| Compound | Space group | System | Functional | Remark | Result | experiment |
|---|---|---|---|---|---|---|
| M'-DyTaO4 | - | - | PBEsol | not the ground state | V/N 12.2 A^3/atom | volume = 12.36 Å³/atom (diffraction) |
| rhombohedral Mg2SnGeO6 | R3, #146 | - | MACE-MPA-0 (machine-learned potential) | - | S-wave velocity of the polycrystalline material 3.968 km s⁻¹; θD from elastic constants 593.0 K | - |
| trigonal Ge2Si3C3Sn2 | P3m1, #156 | neutral Si antisite on the Ge site (3-fold site), 30-atom cell, chemical potentials of the pure elements | PBE | - | E_form -0.19 eV | - |
| tetragonal tantalum niobium carbide TaNbC2 | P4/mmm, #123 | - | PBEsol | - | formation energy -0.66 eV atom⁻¹ | - |
| tetragonal CuNi intermetallic | P4/mmm, #123 | (110) surface, slab thickness = 5.3 Å | MEAM (force field) | - | surface formation energy 1.62 J m-2 | - |
| cubic Ta3Pb intermetallic | Pm-3n, #223 | Nb replacing Ta, 4.17% Nb substitution | PBEsol | doubtful | electronic DOS in a window of about ±0.4 eV centered on the Fermi energy 0.884 states/eV per atom | - |
| (100)-oriented tetragonal vanadium boride V3B2 surface | P4/mbm, #127 | slab thickness = 5.7 Å | r2SCAN | - | vacuum work function 4.07 eV | - |
| AlIn2GaAs4 | P-42m | - | LDA | - | formation energy -0.29 eV atom⁻¹ | - |
| orthorhombic Sb2Te3 | Immm, #71 | neutral Te vacancy defect (site 1 of 4), simulation box of 30 atoms | LDA | - | electronic DOS in a window of about ±0.4 eV centered on the Fermi energy 0.522 states/eV per atom | - |
| tetragonal lithium iron phosphide LiFeP | P4/nmm, #129 | neutral Li antisite on the Fe site, simulation box of 24 atoms | PBE | - | average outward relaxation of the first-neighbor shell around the defect 0.113 Å; largest atomic shift in the host crystal 0.113 Å | - |
| Ru2Rh | C2/m | (001) surface, 6.1 Å film | r2SCAN | - | surface formation energy 2.64 J m-2 | - |
| cubic cesium potassium palladium fluoride CsKPdF6 | F-43m, #216 | - | PBEsol | - | S-wave velocity of the polycrystalline material 1.303 km s⁻¹; θD from elastic constants 165.4 K | - |